gamma-gallium(II) selenide, biaxially strained by +2.4% in the (0001) plane, cell otherwise fixed by DFT-LDA (remark: without LO-TO splitting) => highest phonon wavenumber at q = 0 (without LO–TO splitting) 306 cm-1 [experiment: unstrained GaSe (γ, R3m): highest zone-centre phonon = 307.4 cm⁻¹ (single crystal, 298 K, A1 mode, Raman scattering)]
B3 beryllium selenide, -3.6% strain along the [111] axis, no transverse cell relaxation by PBE+D3(BJ) (remark: without LO-TO splitting) => highest phonon wavenumber at q = 0 (without LO–TO splitting) 558 cm-1 [experiment: BeSe (F-43m): highest zone-centre phonon = 501 cm⁻¹ (film, Raman scattering)]
Mg5Se2Te3 (C2/m), +1.12% shear strain between [100] and [010] by GGA-PBE (remark: without LO-TO splitting) => highest phonon wavenumber at q = 0 (without LO–TO splitting) 221 cm-1
rhombohedral ordered In0.5Ga0.5S0.5Se0.5 (R3m) by MACE-MPA-0+D3(BJ) (machine-learned potential) (remark: without LO-TO splitting) => highest phonon wavenumber at q = 0 (without LO–TO splitting) 298 cm-1
trigonal AlGa2As3 (P3m1), +0.8% (0001) biaxial strain by GGA-PBEsol (remark: without LO-TO splitting) => highest phonon wavenumber at q = 0 (without LO–TO splitting) 360 cm-1
Ga2Bi2As3Br3, two-dimensional structure, same cell size and shape as Bi2In2As3Br3 by rVV10 (remark: without LO-TO splitting) => highest phonon wavenumber at q = 0 (without LO–TO splitting) 305 cm-1
orthorhombic ordered Sc0.25Al0.75N (Pmm2) by PET-MAD-S 1.6 (machine-learned potential) (remark: without LO-TO splitting) => highest phonon wavenumber at q = 0 (without LO–TO splitting) 768 cm-1
C15 Ni2La (Fd-3m), biaxially strained by +1.5% in the (111) plane, cell otherwise fixed by GGA-PBE (remark: without LO-TO splitting) => highest phonon wavenumber at q = 0 (without LO–TO splitting) 191 cm-1
cubic Ag3Pt (Pm-3m), +1.5% (001) biaxial strain by SevenNet-l3i5 (machine-learned potential) (remark: without LO-TO splitting) => highest phonon wavenumber at q = 0 (without LO–TO splitting) 165 cm-1
FeSi-type OsSi (P213) by MACE-MPA-0 (machine-learned potential) (remark: without LO-TO splitting) => highest phonon wavenumber at q = 0 (without LO–TO splitting) 447 cm-1
tellurium-I, -1% (0001) biaxial strain by r2SCAN meta-GGA (remark: without LO-TO splitting) => highest phonon wavenumber at q = 0 (without LO–TO splitting) 142 cm-1 [experiment: unstrained Te (P3221): highest zone-centre phonon = 141 cm⁻¹ (Raman at room temperature)]
trigonal ordered ZrS0.5Se1.5 (P3m1) by GFN1-xTB (tight binding) (remark: doubtful: it relaxed to a cell whose proportions differ from the given one's by over 8%; without LO-TO splitting) => highest phonon wavenumber at q = 0 (without LO–TO splitting) 251 cm-1
tetragonal ordered Ga0.5Al0.5Bi (P-4m2), same cell size and shape as GaAlSb2 by PBE+D3 (remark: without LO-TO splitting) => highest phonon wavenumber at q = 0 (without LO–TO splitting) 309 cm-1
wurtzite aluminum nitride, -2.4% strain along the [11-20] axis, no transverse cell relaxation by GGA-PBEsol (remark: without LO-TO splitting) => highest phonon wavenumber at q = 0 (without LO–TO splitting) 733 cm-1 [experiment: AlN (F-43m): highest zone-centre phonon = 646 cm⁻¹ (film, infrared spectroscopic ellipsometry)]
rhombohedral AlInSe3 (R-3) by GGA-PBEsol (remark: without LO-TO splitting) => highest phonon wavenumber at q = 0 (without LO–TO splitting) 308 cm-1
cubic niobium mononitride (F-43m), same cell size and shape as HfN by optB88-vdW (remark: without LO-TO splitting) => highest phonon wavenumber at q = 0 (without LO–TO splitting) 337 cm-1
rhombohedral indium monotelluride (R3m), same cell size and shape as InSe by PBE+D3(BJ) (remark: without LO-TO splitting) => highest phonon wavenumber at q = 0 (without LO–TO splitting) 235 cm-1
trigonal ordered Cd0.5Zn0.5O (P3m1), +2.25% (0001) biaxial strain by PET-OMat-S (machine-learned potential) (remark: without LO-TO splitting) => highest phonon wavenumber at q = 0 (without LO–TO splitting) 490 cm-1
trigonal Al2Ga (P-3m1), +3% strain along the [0001] axis, no transverse cell relaxation by PET-OMAD-S (machine-learned potential) (remark: without LO-TO splitting) => highest phonon wavenumber at q = 0 (without LO–TO splitting) 246 cm-1
rock-salt zirconium mononitride (Fm-3m) by GGA-PBEsol (remark: without LO-TO splitting) => highest phonon wavenumber at q = 0 (without LO–TO splitting) 501 cm-1
tetragonal K5NCl2 (P4/mmm) by SevenNet-0 (machine-learned potential) (remark: without LO-TO splitting) => highest phonon wavenumber at q = 0 (without LO–TO splitting) 164 cm-1
tetragonal AlCuTi2 (P4/mmm) by EAM (force field) (remark: doubtful: it relaxed to a cell whose proportions differ from the given one's by over 8%; without LO-TO splitting) => highest phonon wavenumber at q = 0 (without LO–TO splitting) 312 cm-1
Mg5S4Se (Cm) by MACE-MPA-0 (machine-learned potential) (remark: without LO-TO splitting) => highest phonon wavenumber at q = 0 (without LO–TO splitting) 342 cm-1
tetragonal ordered CsGeCl1.5I1.5 (P-4m2) by GGA-PBE (remark: without LO-TO splitting) => highest phonon wavenumber at q = 0 (without LO–TO splitting) 156 cm-1